carbon dioxide [P6_222] by HSE06+D3(BJ)-ATM -> theoretical VBM–CBM gap 8.6 eV
MoHf2N3 [I4/mmm] by DFT-r2SCAN -> theoretical VBM–CBM gap 0.0 eV
GeSiO4 [Cmmm], +2% uniaxial strain along [100] by PW91 -> theoretical VBM–CBM gap 3.0 eV
titanium dioxide [Fd-3m], 3 GPa by DFT-HSE06 -> theoretical VBM–CBM gap 4.8 eV; vs experimental value: TiO2 (phase not stated) at ambient pressure: band gap 3.0 eV (bulk)
VNb2TaO10 [Pm], under uniaxial strain of -2.4% in the [010] direction by DFT-PBE -> theoretical VBM–CBM gap 1.6 eV
2H-germanium, (10-10) plane strained biaxially by +3.6%, remaining dimensions unchanged by DFT-HSE06 (remark: doubtful: the step to a band edge, which was taken from another method's bands, may not hold here) -> theoretical VBM–CBM gap 0.0 eV
carbon [Fd-3m] by HSE06@PBE -> theoretical VBM–CBM gap 5.3 eV; vs experimental value: band gap 5.6 eV (diamond, 300 K)
AlBAs2 [P-4m2] by DFT-HSE06 -> theoretical VBM–CBM gap 1.3 eV
ordered Mg0.5Cd0.25Zn0.25Te [Cm] by HSE06@PBE -> theoretical VBM–CBM gap 2.1 eV
RhIr [Pmmm], under uniaxial strain of -1% in the [001] direction by DFT-PBE -> theoretical VBM–CBM gap 0.0 eV
ThO2 [Fm-3m], +1% biaxial strain in the (001) plane by DFT (LDA) -> theoretical VBM–CBM gap 4.3 eV; vs experimental value: unstrained ThO2 (fluorite (cubic), Fm-3m): band gap 5.4 eV (single crystal, spectroscopic ellipsometry)
tetragonal lead titanate [P4mm], +1.6% equibiaxial strain in (001) by GW (G₀W₀@LDA) -> theoretical VBM–CBM gap 3.1 eV